First-principles data

Within AM05, W₂CoCu intermetallic in No. 123 is found to have a calculated band gap of 0.00 eV. Li₂PdAl intermetallic in No. 216 was studied in revPBE, where its volume per atom equals 14.6 Å^3/atom. Experiment gives it a volume of 13.72 Å³/atom (diffraction). MgSnZn2O4 in C2/m was studied in PBE+D3(BJ), where its volume per atom equals 11.8 Å^3/atom. Within DFT-PBE, ZrVBi3Sb in Pnnm is found to have a maximum atom-resolved spin moment of 1.340 μB. Within DFT-PBE, cobalt aluminide (CoAl) in No. 12 (magnetic ordering: ferromagnetic) is found to have an enthalpy of formation of -0.35 eV atom⁻¹. In the lab, CoAl (B2, Pm-3m) shows a formation enthalpy of -108.4 kJ/mol. aluminum niobate (AlNbO₄) in No. 60 (-2.4% (001) biaxial strain) was studied in DFT-PBEsol, where its effective mass of electrons equals 1.11 mₑ. AsB₂GaN₂ in No. 156 (at 5 GPa) was studied in DFT-PBEsol, where its a-axis length equals 3.048 Å, its lattice constant c equals 7.521 Å, its calculated density equals 5.333 g/cc, its mean nearest-neighbour (NN) spacing equals 1.760 Å, its shortest center-to-vertex distance in the B coordination polyhedron equals 1.538 Å and its longest B bond length in the first coordination shell equals 2.034 Å. Sb₂SiZn in No. 160 (keeping the ZnSiBi₂ lattice) was studied in DFT-PBE, where its electronic density of states near the Fermi level (within about 0.2 eV) equals 0.262 states/eV per atom and its Fermi velocity averaged over the Fermi surface equals 4.040 10⁵ m/s.